Computed values

* Zr2Ru in P-3m1: PBEsol atomic volume 18.2 A^3/atom
* tetragonal Mg₃BN₃ in P4/mmm, Pmmm prior to relaxation: rSCAN atomic volume 10.6 A^3/atom [lab value: Mg3BN3 (P63/mmc): volume 12.46 Å³/atom (diffraction)]
* monoclinic AlGaS₂Te in Cc: WC atomic volume 25.1 A^3/atom
* rhombohedral Zn₃MoO₆ in R3: r²SCAN+D3(BJ)-ATM atomic volume 10.7 A^3/atom
* tetragonal ordered Sn₀.₅Ge₀.₅Se₀.₅Te₀.₅ in P4mm, at a pressure of 3 GPa: HSE06 (remark: doubtful: the cells may differ in a second way, such as a distortion that only some of them made, so their differences needn't come from the stated change) atomic volume 26.5 A^3/atom
* tetragonal ZrO₂, uniaxially strained by -1% along [001]: rigid-ion Morse (force field) (remark: doubtful) atomic volume 10.9 A^3/atom [lab value: unstrained ZrO2 (P42/nmc): volume 11.13 Å³/atom (diffraction)]
* BaIn2PbO6 in R-3: r²SCAN+rVV10 atomic volume 17.3 A^3/atom
* wurtzite BP: PBEsol atomic volume 11.5 A^3/atom [lab value: BP (F-43m): volume 11.77 Å³/atom (diffraction)]
* tetragonal NbCrN in P4/nmm: PBEsol atomic volume 10.9 A^3/atom [lab value: volume 11.36 Å³/atom (diffraction)]
* hexagonal RbBrF₂ in P6₃/mmc, -2% isotropic strain within the (0001) plane: revTPSS atomic volume 27.6 A^3/atom
* MgScIrNi in F-43m: vdW-DF-cx atomic volume 15.1 A^3/atom
* tetragonal PdPt₃Zn₄ in P4/mmm: PET-OMAD-S (machine-learned potential) atomic volume 13.9 A^3/atom